At the DFT-PBEsol level, SrAg2Si2 (I4/mmm) (under biaxial strain of -2% in the (001) plane) shows a lattice constant a of 4.253 Å, a lattice constant c of 10.55 Å, a density of 6.256 g/cm³, a mean distance to the nearest neighbour of 2.613 Å, a shortest distance from Sr to its first shell of neighbours of 3.226 Å and a longest distance from Sr to its first shell of neighbours of 3.388 Å. Experimentally, unstrained SrAg2Si2 (ThCr2Si2 type, I4/mmm) has a = 4.38, c = 10.48 Å (X-ray diffraction) and a density of 5.94 g/cm³ (X-ray density, X-ray diffraction). At the DFT-r2SCAN level, WTiS4 (Imma) (under an applied pressure of 15 GPa) shows a lattice constant a of 6.337 Å, a lattice constant b of 6.619 Å, a lattice constant c of 9.113 Å, a density of 6.255 g/cm³, a mean distance to the nearest neighbour of 2.363 Å and a shortest distance from S to its first shell of neighbours of 2.362 Å. According to PBE+U, LiMn6Ag2F18 (P321) has a lattice constant a of 9.260 Å and a lattice constant c of 4.757 Å. At the DFT-PBEsol level, WMo (R-3m) (under an applied pressure of 6 GPa) shows a lattice constant a of 2.947 Å, a lattice constant c of 12.46 Å, a density of 14.88 g/cm³, a mean distance to the nearest neighbour of 2.684 Å and a shortest distance from W to another atom of 2.684 Å. According to DFT-r2SCAN, Na2LaYO4 (C2/m) ([100] axis strained uniaxially by -2%) has a lattice constant a of 10.96 Å, a lattice constant b of 3.517 Å, a lattice constant c of 6.181 Å, a density of 4.771 g/cm³, a mean distance to the nearest neighbour of 2.351 Å and a shortest distance from La to its first shell of neighbours of 2.411 Å. At the DFT (LDA) level, Hf4SO7 (P1) ([010] axis strained uniaxially by +2%) shows a lattice constant a of 5.083 Å, a lattice constant b of 5.250 Å, a lattice constant c of 5.279 Å, a density of 10.27 g/cm³, a mean distance to the nearest neighbour of 2.093 Å and a shortest distance from Hf to its first shell of neighbours of 2.000 Å. At the DFT-PBE level, MnCoSn2O6 (R3) (remark: not the ground state) shows a lattice constant a of 5.389 Å, a lattice constant c of 14.24 Å, a density of 6.222 g/cm³, a mean distance to the nearest neighbour of 2.068 Å, a shortest distance from O to its first shell of neighbours of 2.055 Å and a longest distance from O to its first shell of neighbours of 2.373 Å. According to DFT (LDA), Hg2Zn3SeTe4 (Imm2) has a lattice constant a of 4.311 Å, a lattice constant b of 4.327 Å, a lattice constant c of 30.53 Å, a density of 6.920 g/cm³ and a mean distance to the nearest neighbour of 2.617 Å. At the DFT-r2SCAN level, HfTiO4 (Pmmm) shows a lattice constant a of 3.098 Å, a lattice constant b of 6.649 Å, a lattice constant c of 6.685 Å, a density of 7.002 g/cm³, a mean distance to the nearest neighbour of 2.001 Å and a shortest distance from Ti to its first shell of neighbours of 1.964 Å. As measured, HfTiO4 (Pbcn) has a density of 7.21 g/cm³. According to DFT-PBE, Sn2GeSeTe2 (P3m1) has a lattice constant a of 4.338 Å, a lattice constant c of 11.01 Å, a density of 5.961 g/cm³ and a mean distance to the nearest neighbour of 2.948 Å. At the DFT-PBE level, Fe3Co3S8 (R-3m) (under biaxial strain of -1.5% in the (0001) plane) shows a lattice constant a of 6.414 Å, a lattice constant c of 16.88 Å, a density of 4.977 g/cm³, a mean distance to the nearest neighbour of 2.153 Å, a shortest distance from S to its first shell of neighbours of 2.105 Å and a longest distance from S to its first shell of neighbours of 2.289 Å. According to DFT-PBE, AuFeV2O7 (C2) (under biaxial strain of +0.5% in the (001) plane) has a lattice constant a of 7.306 Å, a lattice constant b of 8.294 Å, a lattice constant c of 5.081 Å, a density of 5.253 g/cm³, a mean distance to the nearest neighbour of 1.785 Å and a shortest distance from V to its first shell of neighbours of 1.683 Å. At the DFT-PBEsol level, C40 niobium disilicide (P6422) ([1-100] axis strained uniaxially by +1.5%) shows a lattice constant a of 4.819 Å, a lattice constant c of 6.553 Å, a density of 5.684 g/cm³, a mean distance to the nearest neighbour of 2.570 Å, a shortest distance from Nb to its first shell of neighbours of 2.600 Å and a longest distance from Nb to its first shell of neighbours of 2.856 Å. Experimentally, unstrained NbSi2 (CrSi2 type (C40), P6222) has a = 4.785, c = 6.576 Å (X-ray diffraction). Experimentally, unstrained NbSi2 (P6222) has a density of 5.72 g/cm³. According to DFT-PBEsol, MgScAlO4 (R3m) (under an applied pressure of 4 GPa) has a lattice constant a of 3.219 Å, a lattice constant c of 24.64 Å, a density of 3.610 g/cm³, a mean distance to the nearest neighbour of 1.915 Å, a shortest distance from Al to its first shell of neighbours of 1.841 Å and a longest distance from Al to its first shell of neighbours of 1.859 Å. According to DFT-PBEsol, TlPbClI2 (P4/mmm) has a lattice constant a of 6.233 Å, a lattice constant c of 5.461 Å, a density of 5.486 g/cm³, a mean distance to the nearest neighbour of 3.167 Å, a shortest distance from Pb to its first shell of neighbours of 2.730 Å and a longest distance from Pb to its first shell of neighbours of 2.730 Å. According to DFT-PBEsol, Ge2N2O (Cmc21) (+1.6% biaxial strain in the (001) plane) has a lattice constant a of 9.489 Å, a lattice constant b of 5.876 Å, a lattice constant c of 5.107 Å, a density of 4.415 g/cm³, a longest distance from Ge to its first shell of neighbours of 1.844 Å and a strain normal to the (001) plane of -0.385 %. Experiment gives Ge2N2O (Cmc21) a = 9.312, b = 5.755, c = 5.105 Å (time-of-flight neutron diffraction, on the paper's own axes).